According to WC, rhombohedral BeSe2Zn (R3m, No. 160) (+0.5% biaxial strain in the (0001) plane) has a theoretical E_gap of 2.20 eV.

According to GW (G₀W₀@PBE), rock-salt MgSe (Fm-3m) has a theoretical E_gap of 2.98 eV. Experiment gives MgSe (zinc blende, F-43m) a band gap of 4.05 eV (300 K).

At the GLLB-SC level, cubic Na2Te (Fm-3m, No. 225) (-2.4% biaxial strain in the (001) plane) shows a theoretical E_gap of 4.57 eV.

According to GGA-PBE, AgCl6Cs2Sb double perovskite (Fm-3m, No. 225) (at 6 GPa) has a theoretical E_gap of 1.00 eV.

According to HSE06@PBE, sphalerite SeZn has a theoretical E_gap of 2.37 eV. Experimentally, it has a band gap of 2.6 eV (300 K).

According to GGA-PBEsol, tr3-CaSi2 (-2.4% uniaxial strain along [1-100]) has a theoretical E_gap of 0.00 eV. In experiments on unstrained CaSi2 (3-layer polytype, R-3m), the band gap is 0 eV (metallic, no gap).

At the GGA-PBE level, cubic ordered Na1.75Li0.25O (P-43m, No. 215) shows a theoretical E_gap of 2.08 eV.

According to r2SCAN+D3(BJ), rhombohedral AlGaO3 (R3m, No. 160) (-1% biaxial strain in the (0001) plane) has a theoretical E_gap of 2.69 eV. When AlGaO3 (alloy, R-3c) is measured, the band gap is 6.45 eV (film, XPS energy-loss onset).

According to r²SCAN, tetragonal NbSi4W (P4/mmm, No. 123) has a theoretical E_gap of 0.00 eV.

According to GGA-PBE, InGaAlAs3 (Imm2) (on the lattice of InGaAlP3) has a theoretical E_gap of 0.98 eV.

At the GW (G₀W₀@PBE) level, B1 OSr (+1% biaxial strain in the (111) plane, other dimensions held) shows a theoretical E_gap of 4.88 eV. Experimentally, unstrained OSr (Fm-3m) has a band gap of 5.7 eV.

At the GGA-PBEsol level, MoGeSi (P4/nmm) shows a theoretical E_gap of 0.00 eV.

At the LDA+SOC level, cubic CdSe (F-43m, No. 216) shows a theoretical E_gap of 0.29 eV. When it is measured, the band gap is 1.7 eV (zincblende, 300 K).

According to GGA-PBEsol, cubic AlLiSi (F-43m, No. 216) (at 2.5 GPa) has a theoretical E_gap of 0.00 eV.

At the PBE0@PBE level, trigonal CaCd2P2 (P-3m1, No. 164) (-1.2% biaxial strain in the (0001) plane) shows a theoretical E_gap of 2.35 eV. In experiments on unstrained CaCd2P2 (P-3m1), the band gap is 1.58 eV (powder, photoluminescence).

According to PBE0@PBE, NaInO2 (R-3m) (+0.5% uniaxial strain along [0001]) has a theoretical E_gap of 4.18 eV. Experimentally, unstrained NaInO2 (rhombohedral delafossite, R-3m) has a band gap of 3.9 eV (powder, diffuse reflectance spectroscopy).

According to PBEsol+D3, trigonal CaMg2Sb2 (P-3m1, No. 164) (at 3 GPa) has a theoretical E_gap of 0.60 eV.

At the r²SCAN level, trigonal ordered In0.5Sc0.5N (P3m1, No. 156) (on the lattice of InAlN2) shows a theoretical E_gap of 2.24 eV.

At the GGA-PBE level, Al2PAs (P-4m2) shows a theoretical E_gap of 1.49 eV.

According to GGA-PBEsol, tetragonal AuF4K (I4/mcm, No. 140) has a theoretical E_gap of 2.37 eV.

At the PBE0 level, rhombohedral C2SiTi (R3m, No. 160) shows a theoretical E_gap of 2.75 eV.

According to GGA-PBE, rhombohedral CY2 (R-3m, No. 166) (+1.5% biaxial strain in the (0001) plane) has a theoretical E_gap of 0.00 eV. In the lab, unstrained CY2 (R-3m) shows a band gap of 0 eV (metallic, no gap).

At the HSEsol level, orthorhombic FeP2 (Pnnm, No. 58) (on the lattice of RuP2) (remark: doubtful: the k-points may have missed a band edge, or a crossing of bands) shows a theoretical E_gap of 1.56 eV. In experiments on unstrained FeP2 (C18, Pnnm), the band gap is 0.4 eV.

At the r²SCAN level, cubic AsB shows a theoretical E_gap of 1.39 eV. As measured, it has a band gap of 1.82 eV (cubic (zinc blende), single crystal, 300 K, UV-visible absorption).

According to GGA-PBE, hexagonal ordered Ti0.5Zr0.5N (P-6m2, No. 187) (on the lattice of HfZrN2) has a theoretical E_gap of 0.00 eV.

According to HSE, osarsite (AsOsS) has a theoretical E_gap of 1.97 eV. Measurements on it find a band gap of 1.3 eV.

At the DFT-LDA level, AgBiCl6Cs2 double perovskite (at 2 GPa) shows a theoretical E_gap of 1.40 eV. As measured, AgBiCl6Cs2 (double perovskite, Fm-3m) at ambient pressure has a band gap of 2.77 eV.

According to r²SCAN, 3R-CuO2Sc has a theoretical E_gap of 2.52 eV. When CuO2Sc (R-3m) is measured, the optical gap is 3.88 eV (3-layer polytype, powder, UV-vis absorption spectra).

At the GW (G₀W₀@PBE) level, hexagonal SZn (-3% uniaxial strain along [0001]) shows a theoretical E_gap of 3.53 eV. Experimentally, unstrained SZn (2H, P63mc) has a band gap of 3.91 eV (2 K, gap at Gamma).

According to DFT-LDA, tetragonal Al2Se4Zn (I-4, No. 82) has a theoretical E_gap of 2.19 eV. Measurements on Al2Se4Zn (I-4) find a band gap of 3.68 eV (single crystal, 10 K, direct, from A exciton series limit, E||c, excitonic reflection spectra).

At the vdW-DF2 level, PtCu (P63/mmc) shows a theoretical E_gap of 0.00 eV.

According to WC, hexagonal ordered Mg0.5Zn0.5O (P-6m2, No. 187) (-2% biaxial strain in the (0001) plane) has a theoretical E_gap of 1.37 eV. Experiment gives Mg0.5Zn0.5O (alloy) a band gap of 4.5 eV (film, metastable solid solution).